Calculated properties

Mg<sub>2</sub>Zn<sub>5</sub>O<sub>7</sub> (#160), at 4 GPa
functional: DFT-r2SCAN
volume: 11.5 Å³/atom

SrCaSn<sub>2</sub>O<sub>6</sub> (#121)
functional: MACE-MPA-0 (machine-learned potential)
volume: 13.3 Å³/atom

Y<sub>2</sub>TaNbO<sub>8</sub> (#3), at 12 GPa
functional: DFT-PBEsol
volume: 11.3 Å³/atom

TaPbS<sub>2</sub> (#194)
functional: PET-MAD-S 1.6 (machine-learned potential)
volume: 22.1 Å³/atom

SiGeO<sub>4</sub> (#65), +3% uniaxial strain along [001]
functional: rigid-ion Morse (force field)
volume: 9.0 Å³/atom

NbPtTe<sub>4</sub> (#10)
functional: PBE+D3(BJ)
volume: 25.7 Å³/atom

wurtzite GaP (P63mc), -1.5% biaxial strain in the (0001) plane
functional: DFT-r2SCAN
volume: 19.8 Å³/atom
experiment: unstrained GaP (F-43m): volume 20.24 Å³/atom (diffraction)

Ga<sub>2</sub>AlPAs<sub>2</sub> (#156), -1% biaxial strain in the (0001) plane
functional: MACE-MPA-0 (machine-learned potential)
volume: 22.3 Å³/atom

β-triniobium octabromide, -1% biaxial strain in the (0001) plane
functional: PBE+D3(BJ)
volume: 24.8 Å³/atom
experiment: unstrained Nb3Br8 (R-3m): volume 25.64 Å³/atom (diffraction)

SnSi<sub>2</sub>Ge<sub>3</sub> (#44), -1% uniaxial strain along [001]
functional: DFT-r2SCAN
volume: 23.4 Å³/atom

BaSrNb<sub>2</sub>O<sub>6</sub> (#225), -2.25% biaxial strain in the (001) plane
functional: MACE-MPA-0 (machine-learned potential)
volume: 13.5 Å³/atom

Tb<sub>4</sub>SmMn<sub>2</sub>Bi (#140)
functional: DFT-PBE
volume: 26.7 Å³/atom

HfNbSi<sub>4</sub> (#22)
functional: PET-OMat-S (machine-learned potential)
volume: 15.4 Å³/atom

SnGe (#166)
functional: DFT (LDA)
volume: 27.5 Å³/atom

ScAlN<sub>2</sub> (#166)
functional: DFT-PBE
volume: 10.0 Å³/atom

CoAg2Cu2 (R3m)
functional: DFT-PBEsol
volume: 13.5 Å³/atom

TiTa2Si6 (C222)
functional: DFT-PBEsol
volume: 14.1 Å³/atom

CdZn<sub>2</sub>O<sub>3</sub> (#44), +2% biaxial strain in the (001) plane
functional: DFT-PBEsol
volume: 13.2 Å³/atom

SnGe3 (R3m), +1% biaxial strain in the (11-20) plane
functional: DFT-PBEsol
volume: 26.1 Å³/atom

Na<sub>4</sub>TiP<sub>2</sub>O<sub>9</sub> (#67)
functional: DFT-r2SCAN
volume: 12.9 Å³/atom

BaAl<sub>2</sub>TiO<sub>6</sub> (#123)
functional: PW91
volume: 10.6 Å³/atom

Ge<sub>2</sub>BiSb<sub>3</sub>Te<sub>8</sub> (#8)
functional: DFT-r2SCAN
volume: 31.2 Å³/atom

MgZnO<sub>2</sub> (#115), +1% biaxial strain in the (001) plane
functional: DFT-PBE
volume: 12.3 Å³/atom

WMo<sub>3</sub>N<sub>4</sub> (#186)
functional: PET-OMAD-S (machine-learned potential)
volume: 9.9 Å³/atom

CuAu-ordered AlGaN2 (P-4m2), -2% biaxial strain in the (001) plane
functional: DFT (LDA)
volume: 10.7 Å³/atom

silver gallium sulfide (#160)
functional: WC
volume: 18.7 Å³/atom
experiment: AgGaS2 (I-42d): volume 21.15 Å³/atom (diffraction)

WSTe (R3m)
functional: optB88-vdW
volume: 22.1 Å³/atom

TaMg (#221)
functional: DFT-r2SCAN
volume: 18.3 Å³/atom

InGa2AlSb4 (R3m)
functional: DFT-PBEsol
volume: 30.3 Å³/atom

PbCd<sub>3</sub>Se<sub>4</sub> (#8)
functional: DFT (LDA)
volume: 27.4 Å³/atom

Mo<sub>2</sub>SSe<sub>2</sub>Te (#8), +1.2% uniaxial strain along [001]
functional: PBE+D3(BJ)
volume: 20.3 Å³/atom

body-centered cubic gold
functional: rSCAN
volume: 17.8 Å³/atom
experiment: Au (Fm-3m): volume 16.96 Å³/atom (diffraction)